Calculated properties

Crystal  Space group  System  Method  Remark  Result  lab value
scandium gallium nitride (Sc5GaN6)  P4/mmm, no. 123  -  r²SCAN  -  V/N 11.2 Å^3/atom  -
Ni2SnCuIn2 intermetallic  P3m1, no. 156  -  MACE-MPA-0 (machine-learned potential)  -  V/N 18.5 Å^3/atom  -
Ti2SiBiTe2  P-4m2, no. 115  -  HSE06+D3(BJ)  -  N(E) within ~0.2 eV of E_F 0.288 states/eV per atom; shear modulus (VRH average) 52.32 GPa; modulus of elasticity (Hill average) 134.7 GPa; C11 149.5 GPa; C12 106.8 GPa; C13 52.98 GPa  -
lanthanum chromium carbide (LaCrC2)  Amm2, no. 38  spins 120° spiral  SOGGA  -  V/N 13.9 Å^3/atom  -
monoclinic BaBiO3  C2/m, no. 12  +4.5% uniaxial strain along [001]  r²SCAN  -  strain energy per atom 15.82 meV atom⁻¹; axial stress under uniaxial loading (tensile positive) 7.050 GPa  -
barium ruthenium oxide (Ba3RuO6)  C2/m, no. 12  -  GAM  doubtful: it includes the strain energy of another functional's geometry  formation energy from the elements -1.72 eV/atom  -
Cd3GeS3Te  Amm2  -  PBEsol  -  hole effective mass (harmonic mean over directions) 0.593 m₀; median energy of optical excitations 3.836 eV  -
Ca2PdAu3In2 intermetallic  P3m1, no. 156  at 4 GPa  PBEsol  -  N(E) within ~0.2 eV of E_F 0.466 states/eV per atom  -
Zr3Cu4SiGe  P-6  -  PET-OMAD-S (machine-learned potential)  without LO-TO splitting  highest Γ-point phonon frequency 359 1/cm  -
C8H10P2  P21/c  at 2 GPa  r²SCAN+D3(BJ)-ATM  -  calculated energy band gap 3.43 eV  -
NiPtCo6 intermetallic  P4/nmm, no. 129  -  EAM (force field)  -  V/N 11.5 Å^3/atom  -
Ca2CeIn9 intermetallic  I4/mmm, no. 139  -  SevenNet-l3i5 (machine-learned potential)  -  formation energy from the elements -0.38 eV/atom  -
Zr4Ta4TeSe3  I4mm, no. 107  -  r²SCAN+D3(BJ)  -  B_0 76 GPa  -
TaRu2Al5  I4/mmm  -  SCAN+rVV10  -  calculated energy band gap 0.00 eV  -
Ti5MoRu4 intermetallic  P4/mmm, no. 123  -  PBEsol  -  lowest Γ-point phonon frequency excluding acoustic modes (imaginary reported as negative) 64.66 1/cm  -
rock-salt SnTe  Fm-3m  +1.5% uniaxial strain along [111]  r²SCAN  -  V/N 32.5 Å^3/atom  unstrained SnTe (Fm-3m): volume = 31.11 Å³/atom (diffraction)